Simulation summary

Cs2RbInF6 (Fm-3m) by PBE0 -> theoretical lowest direct bandgap 8.716 eV
O3Y2 (R-3c) by RPBE -> theoretical lowest direct bandgap 4.849 eV [expt.: O3Y2 (cubic, Ia-3): band gap 5.6 eV]
As2Ga3Sb (Imm2), -3% biaxial strain in the (100) plane by HSE06@PBE -> theoretical lowest direct bandgap 0.875 eV
aragonite-type CO3Sr by GLLB-SC -> theoretical lowest direct bandgap 7.872 eV
Cd2HgTe3 (I-4m2) by PW91 -> theoretical lowest direct bandgap 0.183 eV
ordered SnS0.5Se0.5 (Pmn21), +1% biaxial strain in the (010) plane by optB88-vdW -> theoretical lowest direct bandgap 0.985 eV
cubic diamond (C), at 9 GPa by DFT (r2SCAN) -> theoretical lowest direct bandgap 5.896 eV [expt.: C (diamond, Fd-3m) at ambient pressure: smallest direct gap 7.02 eV (single crystal, 295 K, reflectance)]
Hf3O8Si (Cmmm) by SCAN -> theoretical lowest direct bandgap 3.263 eV
Al2Mg3N4 (C2/c), -3% uniaxial strain along [001] by PBE0 -> theoretical lowest direct bandgap 4.722 eV
cubic O3SrTi, +3% uniaxial strain along [001] by hybrid DFT (HSE06) -> theoretical lowest direct bandgap 3.579 eV [expt.: unstrained O3SrTi (Pm-3m): smallest direct gap 3.74 eV (photoelectrolysis quantum efficiency)]
I2O5 (P21/c), -3% biaxial strain in the (010) plane by HSE06@PBE -> theoretical lowest direct bandgap 4.063 eV
ordered Y3Sc0.5In0.5N4 (P2/m) by hybrid DFT (HSE06) -> theoretical lowest direct bandgap 1.461 eV
HfKLaO4 (P4/nmm) by DFT (PBEsol) -> theoretical lowest direct bandgap 3.511 eV
ordered Mg0.25Hg0.25Zn0.5S (P3m1) by HSE06@PBE -> theoretical lowest direct bandgap 1.894 eV
wurtzite AlN (P63mc), -4.5% uniaxial strain along [11-20] by GW (G0W0@PBE) -> theoretical lowest direct bandgap 5.780 eV [expt.: unstrained AlN (wurtzite, P63mc): band gap 6.3 eV (298 K)]
AlNbO4 (P-4m2) by DFT (PBE) -> theoretical lowest direct bandgap 2.204 eV
GeBr4 (P-43m), +3% biaxial strain in the (001) plane by HSE06@PBE -> theoretical lowest direct bandgap 3.688 eV
wurtzite BN, -2.4% biaxial strain in the (0001) plane by hybrid DFT (HSE06) -> theoretical lowest direct bandgap 9.694 eV [expt.: BN (hexagonal (layered), P63/mmc): smallest direct gap 6.42 eV (film, 300 K, photocurrent excitation spectroscopy)]
ordered In0.5Ga0.5P (P3m1), -0.75% biaxial strain in the (10-10) plane by HSE06@PBE -> theoretical lowest direct bandgap 1.305 eV [expt.: unstrained In0.5Ga0.5P (alloy, F-43m): band gap 1.9 eV (298 K, direct, random alloy (disordered Ga/In))]
ordered Ba0.5Ca0.5F2 (P4/mmm), on the lattice of BaSrF4 by GW (G0W0@PBE) -> theoretical lowest direct bandgap 9.211 eV
SnGe3O4 (Pm) by HSE03 -> theoretical lowest direct bandgap 2.201 eV
AlIn2P3 (P3m1) by PBE0 -> theoretical lowest direct bandgap 2.507 eV
CaCu2S4Zr (Pc) by hybrid DFT (HSE06) -> theoretical lowest direct bandgap 1.914 eV
Li6NBr3 (Fm-3m), at 4 GPa by DFT (PBE) -> theoretical lowest direct bandgap 2.690 eV
ordered MoS1.5Se0.5 (P3m1), +2.4% uniaxial strain along [1-100] by DFT (r2SCAN) -> theoretical lowest direct bandgap 1.289 eV
ordered LaAl0.5Ga0.5O3 (P4/mmm) by LAK -> theoretical lowest direct bandgap 4.284 eV
MgAl2HfO6 (P4/mmm) by DFT (PBEsol) -> theoretical lowest direct bandgap 2.877 eV
LiN3Si2 (Cmc21), +2.25% shear strain between [100] and [001] by DFT (LDA) -> theoretical lowest direct bandgap 5.522 eV
Sc3AlN4 (P4/mmm) by hybrid DFT (HSE06) -> theoretical lowest direct bandgap 1.084 eV
BaCl6Sr2 (P-6), -4.5% biaxial strain in the (0001) plane by HSE06@PBE -> theoretical lowest direct bandgap 6.282 eV
Cd7SSe2Te4 (Cm) by PBE0 -> theoretical lowest direct bandgap 1.790 eV
ordered LuIn0.5Ga0.5O3 (P-6m2) by hybrid DFT (HSE06) -> theoretical lowest direct bandgap 3.938 eV